DFT results

With PBEsol, we obtain for hexagonal TiC (#194) an atomic volume of 11.8 Å3/atom. In experiments on TiC (Fm-3m), the volume is 10.13 Å³/atom (diffraction).
Calculations on 2H-SnS2 ((0001) in-plane biaxial strain of -1.6%) with LDA yield an atomic volume of 21.4 Å3/atom.
Calculations on WMoTe4 (P-6m2) with rev-vdW-DF2 yield an atomic volume of 25.6 Å3/atom.
Calculations on Mg3ZnO4 (R-3m) (+1% uniaxial strain along [0001]) with SevenNet-0 (machine-learned potential) yield an atomic volume of 9.8 Å3/atom.
Calculations on TaNbC2 (P4/mmm) (+0.75% uniaxial strain along [110]) with r2SCAN yield an atomic volume of 11.2 Å3/atom.
With PBEsol+D3(BJ), we obtain for hexagonal AuAg2Sb (#187) an atomic volume of 18.3 Å3/atom.
With PBE+D3(BJ), we obtain for trigonal WSSe (#164) (+1.5% axial strain in the [11-20] direction) an atomic volume of 18.8 Å3/atom.
Calculations on fergusonite LaNbO4 ((010) in-plane biaxial strain of +1%) with PBEsol yield an atomic volume of 13.7 Å3/atom. Experimentally, unstrained LaNbO4 (C2/c) has a volume of 13.95 Å³/atom (diffraction).
Calculations on rhombohedral RhPt (#166) ((0001) in-plane biaxial strain of +1.6%) with PET-MAD-S 1.6 (machine-learned potential) yield an atomic volume of 14.8 Å3/atom.
With PBE+D3(BJ), we obtain for trigonal WMoSe2Te2 (#156) ((0001) in-plane biaxial strain of -0.5%) an atomic volume of 21.6 Å3/atom.
With PBE, we obtain for trigonal CdZnO2 (#156) ((0001) in-plane biaxial strain of +4.5%) an atomic volume of 15.1 Å3/atom.
Calculations on ZrTiVN (P-6m2) (-2% biaxial strain in the (0001) plane) with vdW-DF2 yield an atomic volume of 14.8 Å3/atom.